DFT results

Formula  Symmetry  Case  Functional  Remark  Theoretical band gap [eV]  experiment
WTiCSi  R3m  -  GGA-PBEsol  -  0.00  -
anatase TiO2  I41/amd  +1% biaxial strain in the (001) plane  GGA-PBEsol  -  1.98  unstrained TiO2 (anatase, I41/amd): band gap 3.2 eV
Sn2CSiO8  #65  -  GGA-PBEsol  doubtful  0.20  -
B2NP  #35  at 4 GPa  PBEsol0  -  1.21  -
ZrGeTe4  #36  -  LAK  -  0.51  band gap 0.5 eV (photoresponse onset)
NbTaK2O6  #123  +1% biaxial strain in the (110) plane  rSCAN  -  1.90  unstrained KTa0.5Nb0.5O3 (alloy): band gap 3.6 eV
Ni9Fe2Mn  #164  +1.5% biaxial strain in the (0001) plane  GGA-PBE  -  0.00  -
PtHfP2Cl2  #10  -  LAK  -  0.00  -
GeTi3O8  R3m  +3.6% biaxial strain in the (0001) plane  DFT-LDA  -  3.42  -
Li2CO3  #12  -  HSE06@PBE  -  6.59  Li2CO3 (C2/c): optical gap 7.5 eV (roughly, between 7.1 and 7.6 eV by the onset's assumed shape, at 295 K, by reflection electron energy loss spectroscopy)
InGa5P3Sb3  Cm  -  GGA-PBEsol  -  0.00  -
Nb2Ti5C3N4  #160  at 4 GPa  GGA-PBE  -  0.00  -
K2HF  #123  +1% biaxial strain in the (110) plane  HSE  -  5.16  -
InLiCs2Cl6  #123  +1.2% uniaxial strain along [110]  GGA-PBEsol  -  1.01  -
Hf2CaBaO6  #123  at 10 GPa  GGA-PBEsol  -  3.67  -
SnZrSi2O8  #71  -1.5% biaxial strain in the (001) plane  HSE06@PBE  -  4.69  -
GeBi3SbS7  P3m1  -  r²SCAN+rVV10  -  0.76  -
GaScN2  #156  +3% biaxial strain in the (11-20) plane  GGA-PBE  -  1.80  -
tetragonal TiPbO3  #99  -  r²SCAN  -  2.06  -
KCuMoN2  P-4m2  -1.5% uniaxial strain along [100], other dimensions held  BLYP  -  0.00  -
ZrTe2  #205  -  HSE03  -  0.00  -
NbTaLi2O6  #148  -1.2% biaxial strain in the (0001) plane  PBEsol0  -  5.04  -
MnPS3  C2/m  -  DFT-LDA  -  0.76  optical gap 3.0 eV (monoclinic)
Pb4HgRh  #97  -0.75% uniaxial strain along [100]  GGA-PBEsol  -  0.00  -
SnSi2O6  C222  at 7.5 GPa  PBE0@PBE  -  5.87  -
SbBN2  #156  -  optB88-vdW  -  0.77  -
Hg2ZnSe2Te  Immm  on the lattice of Cd2ZnSe2Te  GGA-PBEsol  -  0.00  -
Ti2SrBaO6  #160  -2% biaxial strain in the (0001) plane  PBEsol+SOC  -  1.98  Ti2SrBaO6 (alloy, Pm-3m): band gap 3.46 eV (film, optical absorption edge)
ZrHfY2O7  #8  on the lattice of Y2HfGeO7  PW91  -  4.39  -
PbSiO3  Pm-3m  +4.5% shear strain between [001] and [110]  HSE  -  2.78  -
CdI2-type MgI2  -  +1.6% biaxial strain in the (0001) plane  HSE03  -  4.11  -
cubic LaAlO3  Pm-3m  +2.4% biaxial strain in the (111) plane, other dimensions held  GW (G0W0@PBE)  -  4.62  unstrained LaAlO3 (R-3c): band gap 5.6 eV (single crystal, optical measurement)